Calculations on O on N's site in Mg3N2 (space group Ia-3) (site 24d at 0.28 0 0.25, in the growth that favours it most) with r2SCAN with HSE06 band edges (remark: further charges may be stable) yield a formation energy with Fermi level in mid gap of -0.20 eV. Calculations on Ti3Fe2Rh (space group P4/mmm) with DFT-r2SCAN yield a magnon bandwidth of 489 meV. Calculations on La on Pb's site in beta-PbO (space group Pbcm) (in the growth that favours it most) with r2SCAN+rVV10 with HSE06 band edges yield a formation energy with Fermi level in mid gap of 0.73 eV. With r2SCAN with HSE06 band edges, we obtain for Ti on InGaAs2(110) (remark: this method failed a lab check: a barrier's change between two contacts on one III–V crystal; this method failed a lab check: a barrier's change between two nitrides or other such compounds on Si or Ge) an electron barrier of -0.23 eV and a hole barrier of 0.75 eV. Calculations on an Al substitutional on Ge (Al_Ge) in clinopyroxene MgGeO3 (space group C2/c) (Δμ at the growth limit of lowest defect ΔHf) with r2SCAN with HSE06 band edges yield a formation energy with Fermi level in mid gap of 0.95 eV. Calculations on RhIrPt2 (space group Pmm2) with DFT-r2SCAN yield a field gradient's asymmetry (Rh) of 0.74, a field gradient Vzz (Ir) of 2.40 ×10²¹ V/m², a field gradient's asymmetry (Ir) of 0.07, a quadrupole coupling size (Ir) of 47.3 MHz and a highest NQR line (Ir) of 23.6 MHz. With G₀W₀@PBE, we obtain for Ti3O5(OH)2 (space group C2/m) (r2SCAN+rVV10 optimized structure) a calculated least direct gap of 5.05 eV. When Ti3O5(OH)2 (layered trititanate, C2/m) is measured, the band gap is 3.65 eV (nanostructure, UV-vis diffuse reflectance). With DFT-r2SCAN, we obtain for Y2RuPt3Ge4 (space group P-4m2) a field gradient Vzz (Ru) of -2.17 ×10²¹ V/m², a quadrupole coupling size (Ru) of 24.2 MHz and a highest NQR line (Ru) of 7.25 MHz. With r2SCAN + SOC, we obtain for LiFeP2O7 (space group P21) a magnetic anisotropy constant of 0.031 MJ/m³ and a magnetic anisotropy energy of 0.025 meV per magnetic atom. Calculations on a BaTiO3(100) (P4mm)/PbS(110) (Fm-3m) stack with r2SCAN+rVV10 with HSE06 band edges (remark: this method missed its lab check) yield a conduction offset (film less substrate) of 0.41 eV. With DFT-HSE06, we obtain for the Au interstitial (Au_i) in amorphous HfSiO4 (⟨…⟩ over sites) (remark: this method missed its lab check; a learned potential made the glass) a vertical level above valence band (charge +2 to +1) of 2.63 eV, a vertical level below conduction band (charge +2 to +1) of 3.32 eV, a vertical level above valence band (charge +1 to 0) of 5.67 eV and a vertical level below conduction band (charge +1 to 0) of 0.30 eV. With r2SCAN + SOC, we obtain for HfMnZn4 (space group F-43m) an orbital moments (spins along [1 −1 1], Hf) of -0.070 μB, an orbital moments (spins along [1 −1 1], Mn) of 0.003 μB and an orbital moments (spins along [110], Hf) of -0.024 μB. With r2SCAN + SOC, we obtain for Fe5Cu (space group Cmmm) a magnetic anisotropy constant of 0.17 MJ/m³, a magnetic anisotropy energy of 0.015 meV per magnetic atom, a magnetic anisotropy field of 0.19 T, a magnetic hardness parameter of 0.21 and a bound on the energy product of 309 kJ/m³. Calculations on a N substitutional on O (N_O) in BaSr2GaO4F (space group I4/mcm) (Δμ at the growth limit of lowest defect ΔHf) with r2SCAN with HSE06 band edges yield a formation energy with Fermi level at valence band top (charge +1) of 0.36 eV. Calculations on a neutral In vacancy defect (Vac_In) in AgInS2 (space group R-3m) (indium-rich environment) with DFT-r2SCAN (remark: ends as Ag on In's site beside a vacancy of Ag) yield a formation energy of 2.76 eV. With r2SCAN + SOC, we obtain for YFe2SiB (space group I4mm) an orbital moments (spins along c, Fe) of 0.048 μB, an orbital moments (spins along c, Si) of -0.002 μB, an orbital moments (spins along c, B) of -0.003 μB, an orbital moments (spins along a, Fe) of 0.050 μB, an orbital moments (spins along a, Si) of -0.001 μB and an orbital moments (spins along a, B) of -0.001 μB.